Simulation summary

Compound  Space group  System  Theory  Remark  Total (electronic + ionic) dielectric constant  experiment
Hf3TiO8  P-43m  -  r²SCAN  doubtful: two programs disagree under PBEsol  29.4  -
ordered AlP0.2As0.8  R3m  +1% biaxial strain in the (0001) plane, other dimensions held  GGA-PBEsol  -  11.5  -
ordered W0.5Mo0.5S2  P-6m2  +2% uniaxial strain along [1-100], other dimensions held  PBE+D3(BJ)  -  12.3  -
rutile MgF2  P42/mnm  -  GGA-PBE  -  5.4  static permittivity = 5.29 (at 300 K, by the two-fluid substitution method, on a polycrystal)
SrTiN2  P4/nmm  at 5 GPa  GGA-PBEsol  doubtful  28.8  -
Al4P3As  Amm2  -1% biaxial strain in the (001) plane  GGA-PBE  -  10.6  -
orthorhombic FeS2  -  -  GGA-PBE  doubtful  26.1  FeS2 (Pa-3): static permittivity = 24.11
scheelite-type ZrGeO4  -  -  GGA-PBEsol  -  18.7  -
wurtzite AlN  P63mc  +1.6% biaxial strain in the (10-10) plane, other dimensions held  LDA  -  8.7  unstrained AlN (wurtzite, P63mc): static permittivity = 8.5 (approximate)
ZnTeO4  F-43m  -  GGA-PBEsol  -  6.4  -
NaYbS2  R-3m  -  GGA-PBE  -  13.6  -
cubic perovskite KMgF3  -  -  LDA  -  6.4  static permittivity = 5.39 (single crystal, infrared reflectivity at room temperature)